Calculated properties

HSE06 hybrid DFT gives CuHg2GaS4 [I-4] a calculated band-gap energy of 1.04 eV.
vdW-DF-cx predicts that tetragonal YLiS2 [P4/mmm, no. 123] (remark: doubtful: the gap is so narrow that the bands may be crossed or inverted) has a calculated band-gap energy of 0.13 eV.
PBEsol+SOC gives tetragonal FeLiBr4 [I-4, no. 82] a calculated band-gap energy of 0.87 eV.
Experiment gives Hg0.5Cd0.5C2N2S2 (I-4) a band gap of 3.27 eV. r2SCAN+SOC predicts that tetragonal ordered Hg0.5Cd0.5C2N2S2 [I-4, no. 82] has a calculated band-gap energy of 2.89 eV.
HSE06 hybrid DFT predicts that Rb2LaBiTe3S [Pm] has a calculated band-gap energy of 2.33 eV.
DFT-LDA gives TiVS2Se2 [P-3m1] a calculated band-gap energy of 0.00 eV.
HSE06 hybrid DFT predicts that Cu2AgNi3O6 [C2/m] (remark: doubtful) has a calculated band-gap energy of 0.00 eV.
GW (G0W0 from HSE06) gives monoclinic ordered Sc0.5In0.25Ga0.25N [Cm, no. 8] a calculated band-gap energy of 2.69 eV.
HSE06 hybrid DFT gives monoclinic PbSnAu2Ag2O4 [C2, no. 5] a calculated band-gap energy of 1.56 eV.
SCAN+rVV10 gives monoclinic InMgAgS3 [Cm, no. 8] a calculated band-gap energy of 1.04 eV.
Experiment gives GaS (3-layer polytype, R-3m) a band gap of 2.55 eV (film, room-temperature photoluminescence). HSE06+D3 predicts that GaS [R-3m] (+2.25% shear strain between [11-20] and [0001]) has a calculated band-gap energy of 2.57 eV.
When CuZn (Pm-3m) is measured, the band gap is 0 eV (metallic, no gap). HSE06 hybrid DFT predicts that β-brass (CuZn) [Pm-3m, no. 221] has a calculated band-gap energy of 0.00 eV.
HSE06+D3(BJ) gives monoclinic WTaSe3Te [Pm, no. 6] a calculated band-gap energy of 0.00 eV.
DD-PBE0 predicts that dehydroxylated pyrophyllite (Al2Si4O11) (+0.75% biaxial strain in the (001) plane) has a calculated band-gap energy of 8.65 eV.
r2SCAN+rVV10 predicts that MoPt4 [I4/m] has a calculated band-gap energy of 0.00 eV.
HISS gives tetragonal Cu3AgPd2 [P4/mmm, no. 123] a calculated band-gap energy of 0.00 eV.
DD-RSH-CAM gives Hf3SnO8 [I-42m] (+3.6% biaxial strain in the (001) plane, other dimensions held) a calculated band-gap energy of 6.03 eV.
MN12-SX gives Ir3Zn [P4/mmm] a calculated band-gap energy of 0.00 eV.
mBEEF gives gahnite (zinc aluminate) (-2.25% uniaxial strain along [110]) a calculated band-gap energy of 4.87 eV.
When unstrained MoN (phase not stated) is measured, the band gap is 0 eV (a metal, no gap). HSE06 hybrid DFT predicts that WC-type MoN [P-6m2] (+1.5% shear strain between [1-100] and [11-20]) has a calculated band-gap energy of 0.00 eV.
DFT (PBEsol) predicts that rhombohedral ordered Mg0.5Cd0.25Zn0.25Te [R3m, no. 160] has a calculated band-gap energy of 0.00 eV.
HSE06 hybrid DFT gives SrPAs [Cmcm] a calculated band-gap energy of 0.00 eV.
OFR2 gives quaternary Heusler CrFeCoGa [F-43m] a calculated band-gap energy of 0.00 eV.
DFT (PBEsol) gives monoclinic BiSrBS4 [C2/m, no. 12] a calculated band-gap energy of 1.40 eV.